First-principles data

At the r²SCAN level, YScZr6Cu4 in I4mm shows a unit-cell parameter a of 4.569 Å, a unit-cell edge length c of 22.86 Å, a density of 6.510 g cm⁻³ and an average nearest-neighbor distance ⟨dNN⟩ of 2.858 Å.

According to HSE06+D3, C4H5NO4S in P-1 (+4.5% biaxial strain in the (001) plane) has a unit-cell parameter a of 6.678 Å, a b lattice parameter of 7.680 Å, a unit-cell edge length c of 7.409 Å, a density of 1.706 g cm⁻³, an average nearest-neighbor distance ⟨dNN⟩ of 1.201 Å and a shortest center-to-vertex distance in the N coordination polyhedron of 1.043 Å. As measured, C4H5NO4S (P-1) has a = 6.331, b = 7.472, c = 7.715 Å (150 K, X-ray diffraction, on the paper's own axes).

At the r²SCAN level, Pd3NiSn2Sb6 in R-3 (+1% biaxial strain in the (10-10) plane) shows a density of states within about 0.4 eV of the Fermi energy of 0.404 states/eV per atom, a strain energy of 1.388 meV per atom and an average in-plane normal stress (+ tensile, − compressive) of 0.981 GPa.

At the MACE-MPA-0 (machine-learned potential) level, CoPd5C2 in C2 (remark: without LO-TO splitting) shows a maximum zone-center phonon frequency (no LO-TO splitting) of 442 1/cm.

At the optB86b-vdW level, Ta7Co in Im-3m shows a density of states within about 0.2 eV of the Fermi energy of 1.107 states/eV per atom.

At the AM05 level, ordered Hf0.5Zr0.5O2 in P-4m2 (biaxial ε∥ = -1.2%, (001) plane) shows an electron band mass of 0.85 m_e.

According to PET-OMat-S (machine-learned potential), CaIrFeGe2 in I-4m2 has a volume per atom of 18 Å^3/atom.

At the r2SCAN+rVV10 level, PtS2F2 in C2/m (at 4.5 GPa) shows a b lattice parameter of 3.121 Å, a unit-cell edge length c of 8.308 Å, a density of 5.993 g cm⁻³, an average nearest-neighbor distance ⟨dNN⟩ of 1.959 Å, a shortest center-to-vertex distance in the Pt coordination polyhedron of 2.017 Å and a longest Pt–X distance (X = first-shell neighbor) of 2.017 Å.

At the HSE06+D3 level, C4H9N in P21/c (+4.5% shear deformation between [100] and [010]) (remark: doubtful: the cell may not be fully relaxed) shows an electron band mass of 1.28 m_e.

According to MACE-MPA-0 (machine-learned potential), Nb6MoPd in I4/mmm (-1.5% (110) biaxial strain, out-of-plane dimension fixed) has a strain energy of 12.11 meV per atom and an average in-plane normal stress (+ tensile, − compressive) of -7.758 GPa.

At the r²SCAN level, Ta4FeIr3 in I4/mmm shows a second-order elastic constant C33 of 451.2 GPa, a second-order elastic constant C44 of 107.3 GPa, a Poisson's ratio (Voigt–Reuss–Hill average) of 0.367, a polycrystalline P-wave velocity of 4.619 km s⁻¹, an aggregate shear-wave velocity VS of 2.114 km s⁻¹ and a Debye temperature derived from elastic moduli of 284.8 K.

At the LDA+U level, RbPuCO5 in P63/mmc (remark: doubtful: it relaxed to a cell whose proportions differ from the given one's by over 8%) shows a net spin moment of 0.4 μB/atom.

At the r²SCAN level, CoNi3Ag4 in R3m shows a calculated energy band gap of 0.0 eV.

At the HSE12s level, AgPdNiGa in Pmmm (remark: doubtful) shows an average Fermi velocity of 6.235 10⁵ m/s.

At the GGA-PBEsol level, ZrFe2Sn in Fm-3m shows a bulk modulus B0 of 190 GPa.

At the optB88-vdW level, Ca2Rh3Pt in R-3m shows a volume per atom of 18 Å^3/atom.

According to PET-OMat-S (machine-learned potential), Co5Ti6 in Immm has a formation enthalpy of -0.3 eV/atom.

According to SOGGA, ScTiHf2Pd12 in I4/mmm (uniaxial strain ε = -0.5% along [100]) has a density of states within about 0.4 eV of the Fermi energy of 0.193 states/eV per atom, a strain energy of 0.323 meV per atom and an applied uniaxial stress (σ > 0 for tension) of -1.398 GPa.

At the GGA-PBEsol level, GaSnBi in I4mm (biaxial ε∥ = +1%, (100) plane) shows a volume per atom of 25 Å^3/atom.

At the r²SCAN level, Mg5Zr3 in I4/mmm (biaxial ε∥ = -3%, (001) plane) shows a density of states within about 0.2 eV of the Fermi energy of 0.872 states/eV per atom, a strain energy of 7.768 meV per atom and an average in-plane normal stress (+ tensile, − compressive) of -2.345 GPa.

According to r²SCAN, Pb2ZnSnTe4 in P2/m has a formation enthalpy of -0.3 eV/atom.

According to SevenNet-0 (machine-learned potential), Y2AsBi in P4/mmm has a minimum optical phonon frequency ω_min at the Γ point (imaginary modes negative) of 42.96 1/cm.

According to GGA-PBEsol, Cu5InF8 in R-3m has a density of states within about 0.4 eV of the Fermi energy of 0.980 states/eV per atom.

According to PBEsol+SOC, Ti5Ag3 in P4/mmm (remark: doubtful) has a largest on-site spin moment of 0.522 μB.

At the TM level, ZnAl2B6 in P6/mmm (ordered, space group P6/mmm, 50% unlike pairs) shows a density of states within about 0.4 eV of the Fermi energy of 0.109 states/eV per atom.

At the SevenNet-l3i5 (machine-learned potential) level, CuZrF6 (copper(II) hexafluorozirconate) in P2/c shows a volume per atom of 15 Å^3/atom.

According to GGA-PBEsol, NaAlGeSe4 in I-4 has a formation enthalpy of -0.7 eV/atom.

According to vdW-DF2, Ag3PO4 (silver(I) phosphate) in P-43m has a density of states within about 0.2 eV of the Fermi energy of 0.076 states/eV per atom.

According to HSE, scheelite-type neodymium orthoniobate has a net spin moment of 0.5 μB/atom.

At the rev-vdW-DF2 level, HfPt2S2Se4 in P3m1 shows a volume per atom of 22 Å^3/atom.

At the PBEsol+DMFT level, CoPt4Ni3 in I4/mmm (at p = 3 GPa) shows a calculated energy band gap of 0.0 eV.

At the r2SCAN0 level, Ge6SnSi3C6 in Pm (+2% (001) biaxial strain, out-of-plane dimension fixed) shows a calculated min. direct gap of 1.532 eV.